DFT results

According to MGGAC, Ag3AsO4 [P-43n] (+3% biaxial strain in the (001) plane, other dimensions held) has a theoretical bandgap energy of 0.18 eV. In the lab, Ag3AsO4 (P-43n) shows an optical gap of 1.55 eV (from a Tauc plot for direct transitions, at an unstated temperature, by diffuse reflectance, on a powder).
At the PBEsol level, CsAgCl2 [R-3m, #166] shows a lowest zone-centre optic mode frequency (negative when imaginary) of 52.70 cm^-1.
At the r²SCAN level, chalcopyrite CuAlTe2 (under biaxial strain of +3% in the (100) plane, other dimensions fixed) shows a theoretical direct band gap of 1.331 eV. When unstrained CuAlTe2 (I-42d) is measured, the band gap is 2.06 eV.
According to PBEsol, SrCu2Al3 [P6/mmm] has a compression modulus of 83 GPa.
At the PBEsol level, Eu2Mg2SiGe [Pmc21] shows a net magnetization of 2.33 μB per atom.
At the PBEsol level, FeCo2AlC [P4/mmm] (+2% biaxial strain in the (100) plane) shows an atomic volume of 10.3 A^3/atom.
At the HSEsol level, Sr3Ta2O8 [R-3m] (on the lattice of Ba3Ta2O8) shows a theoretical direct band gap of 5.191 eV.
According to PET-OMAD-S (machine-learned potential), LaInS2 [R-3m, #166] has an elastic modulus C44 of 23.83 GPa, a Poisson's ratio ν_H in the Hill approximation of 0.381, a v_L (polycrystal) of 3.997 km/s, a transverse elastic wave velocity in the polycrystal of 1.750 km/s and a Θ_D (elastic) of 195.8 K.
At the PET-MAD-S 1.6 (machine-learned potential) level, Ga4Al2As5Sb [P3m1, #156] shows an elastic modulus C44 of 30.70 GPa, a Poisson's ratio ν_H in the Hill approximation of 0.251, an empirical-model Hv of 5.553 GPa, a v_L (polycrystal) of 4.806 km/s, a transverse elastic wave velocity in the polycrystal of 2.770 km/s and a Θ_D (elastic) of 317.7 K.
At the PBEsol level, AuAg2In [F222, #22] shows an atomic volume of 17.8 A^3/atom.
According to LDA, MnGe4 [Im-3m] has a net magnetization of 0.42 μB per atom.
According to evGW0@r2SCAN, Ge2Nb2O7 [C2/m, #12] has a theoretical bandgap energy of 2.92 eV.
At the LDA level, In4PAs2Sb [I-4] shows an atomic volume of 27.9 A^3/atom.
At the rigid-ion Morse (force field) level, Sc2Al2GeO8 [C2/m, #12] shows a largest normal-mode wavenumber at the simulation cell's Brillouin-zone center of 887.2 cm^-1.
According to r²SCAN, CsGaS2-mC16 [C2/c, #15] has an atomic volume of 31.6 A^3/atom. Experiment gives it a volume of 30.83 Å³/atom (diffraction).
According to rSCAN, Ti2Ga [I4/mmm, #139] has an average DOS within approximately ±0.2 eV of the Fermi level of 0.558 states/eV per atom and a mean Fermi velocity ⟨v_F⟩ of 3.512 10⁵ m/s.